Simulation summary

Within SevenNet-0+D3(BJ) (machine-learned potential), a 2D sheet of BiSbTe3 [No. 8] (2 layers thick) is found to have a cleavage energy of 0.43 J m⁻².
Within SevenNet-0 (machine-learned potential), Pb substituting for Zr in ZrSnTe [P4/nmm] (1 in 8) is found to have a substitution energy of 2.17 eV.
the CuInSSe(010) surface [No. 9] (4.0 Å thick film) was studied in PBE, where its mean nearest-neighbour distance equals 2.364 Å, its distance between the top and bottom atomic planes of the slab equals 2.448 Å and its minimum nearest-neighbour distance equals 2.222 Å.
Within optB88-vdW, the (100) surface of TiNiGeV [Pmn21] (4.2 Å film) is found to have a DOS near EF (about ±0.2 eV) of 1.234 states/eV per atom.
the AlCu(010) surface [No. 11] (5.4 Å thick film) was studied in PBEsol, where its WF equals 4.16 eV.
anticotunnite Na2S was studied in PBEsol, where its cell volume per atom equals 20.9 Å³ per atom. In experiments on Na2S (Fm-3m), the volume is 23.39 Å³/atom (diffraction).
Within r2SCAN, an iodine-on-selenium substitution (site 1 of 3) in GeRb2Se3 [No. 12] (dopant: I, 16.7%) is found to have a computed electronic gap between occupied and empty levels of 0.142 eV.
Within PBEsol, the AlAsBBi(11-20) surface [No. 160] (5.9 Å thick film) is found to have an ionisation energy of 4.48 eV.
the C2NbTa(11-20) surface [No. 166] (4.7 Å thick film) was studied in LDA, where its WF equals 4.39 eV.
2H-AlP was studied in r2SCAN, where its cell volume per atom equals 20.5 Å³ per atom.
Within r2SCAN, Cd3HgS2Se2 [No. 6] (remark: doubtful: it includes the strain energy of another functional's geometry) is found to have a heat of formation of -0.63 eV/atom.
GeMgN2 [No. 156] was studied in PBEsol, where its cell parameter a equals 3.209 Å, its length of lattice vector c equals 5.369 Å, its crystal density equals 4.333 g cm⁻³, its mean nearest-neighbour distance equals 1.875 Å and its minimum nearest-neighbour distance equals 1.758 Å. As measured, GeMgN2 (Pna21) has a density of 4.41 g/cm³ (X-ray density, X-ray powder diffraction).